Zn6Hf7N14 (P3)
functional: r2SCAN
formation energy: -1.06 eV/atom

KNb2Ni8Bi2 (I4/mmm)
functional: r2SCAN
average volume per atom: 16.6 Å³ per atom

Ba4Cu3O6(CO3) (R3m)
functional: r2SCAN+U
average volume per atom: 14.7 Å³ per atom

Co2NiPt3 (P-3m1)
functional: r2SCAN
average volume per atom: 13.4 Å³ per atom

Nb4WCN4 (C2), Cu as a dilute alloying solute
functional: r2SCAN
Cu solution enthalpy: 2.57 eV
enthalpy of solution of Cu at saturation: 2.57 eV
change in supercell volume due to one Cu atom: -2.2 Å³
ΔH_sol(saturation) − ΔH_sol(elemental reference): 0.00 eV

Bi23IrO36 (P1)
functional: the study of doping limits (r2SCAN, against HSE06's band edges)
p-type Fermi-level pinning energy above the valence-band maximum: 0.56 eV

lithium niobate-type MgTiO3
functional: PBEsol
average volume per atom: 10.2 Å³ per atom
observed: MgTiO3 (R-3): volume = 10.26 Å³/atom (diffraction)

Li2WO4-I
functional: r2SCAN
self-trapping energy EST for electrons: 1.08 eV
electron polaron level depth (E_CBM − ε_pol): 2.42 eV
W-centered electron polaron level depth: 2.42 eV

Lu2CuAl3(12-32) slab (R-3m)
functional: r2SCAN
surface energy γ: 1.58 J m⁻²

Lu7AgGe4O20 (P1)
functional: r2SCAN
K0: 86 GPa

Hf3CBi2N (R3m), (0001) surface
functional: r2SCAN
remark: on the second side of (0001), nearest to Bi
r²SCAN barrier height Eb for dissociative chemisorption of gaseous H2: 3.08 eV
r2SCAN transition-state energy for H2 dissociation: 3.08 eV

Zr2ReAl3 (P6_3/mmc)
functional: r2SCAN
rms Fermi velocity: 2.82 10⁵ m/s
plasma energy along the a direction: 1.28 eV
plasma frequency along the b axis: 1.28 eV
plasma frequency ωp along c: 2.62 eV